DFT results

Compound, Symmetry, Case, Functional, Remark, Result, expt.
hexagonal YAlSi, #187, -, PBEsol, doubtful, "Drude plasma frequency for light polarized in the basal plane 2.132 eV; Drude plasma frequency for light polarized along c 2.122 eV; bulk resistivity × MFP, c direction 59.88 10⁻¹⁶ Ω m²", -
monoclinic InB3Sb2As2, #8, -, PBEsol, "doubtful: differences from other cells or methods may come from unequal k-meshes, smearings or other settings", lowest optical phonon frequency at Γ (imaginary shown as negative) 48.82 cm-1, -
orthorhombic Cs2Li4PSb, #25, -, MACE-MPA-0 (machine-learned potential), -, lowest optical phonon frequency at Γ (imaginary shown as negative) 24.39 cm-1, -
Zn2Al3InO8, R-3m, -, r²SCAN, -, mass density 5.274 g/cc; avg. NN distance rNN 1.943 angstrom; lattice parameter a 5.784 angstrom; cell parameter along the c axis 14.82 angstrom; average nearest-neighbor distance around Al (CN = 6) 1.932 angstrom; average nearest-neighbor distance around In (CN = 6) 2.118 angstrom, -
tetragonal Sc2NbZn, #123, ε_biax = -2.4% in the (100) plane, TPSS, -, average DOS within approximately ±0.2 eV of the Fermi level 0.877 states/eV per atom; mean magnitude of the group velocity on the Fermi surface 3.062 10⁵ m/s, -
hexagonal SrTe, #194, -, DD-r2SCANH, -, calculated band-gap energy 3.22 eV, SrTe (Fm-3m): smallest direct gap 3.6 eV (optical spectroscopy)
rock-salt GaN, Fm-3m, -3% biaxial strain in the (111) plane, r²SCAN, -, strain energy 34.97 meV/atom; average in-plane stress (σxx + σyy)/2 (tensile > 0) -21.08 GPa, -
monoclinic Cs2Na3LiF6, #5, -, r2SCAN+D3(BJ)-ATM, -, conduction-band effective mass 0.53 mₑ, -
tetragonal ZrTiAg2Si4, #99, -, PBEsol, -, mean atomic volume 15.7 Å^3/atom, -
Y2ZnAl3, P3m1, -, PBEsol, -, electron-phonon resistivity at 300 K 39.9 μΩ·cm, -
ZnTe, -, +1.5% [111] uniaxial strain, r²SCAN, -, mean atomic volume 28.8 Å^3/atom, unstrained ZnTe (F-43m): volume 28.08 Å³/atom (diffraction)
cubic LiZrRhSi, #216, -, WC, -, harmonic mean of the directional hole effective masses 0.956 mₑ, -
monoclinic Mg2La2Ag3AuIn2, #5, -, PBEsol, -, B0 70 GPa, -
hexagonal TiZrCGe, #187, -, r²SCAN, -, ΔHf -0.89 eV/atom, -
TlCu3O2, P-3m1, -, PBEsol, doubtful: it relaxed to a cell whose proportions differ from the given one's by over 8%, harmonic mean of the directional hole effective masses 1.107 mₑ; GH 8.06 GPa; Young's modulus E in the Hill approximation 22.20 GPa; elastic constant C11 58.13 GPa; elastic constant C12 37.41 GPa, -
monoclinic Cs2NiPdCoS4, #12, -, r²SCAN, -, Γ-point frequency of the computational cell's topmost phonon branch 370.6 cm-1; largest atomic spin magnetic moment 1.077 Bohr magnetons; alloy formation enthalpy from the Fmmm parent compounds Cs2Pd2CoS4 and Cs2Ni2CoS4 -0.481 meV/atom, -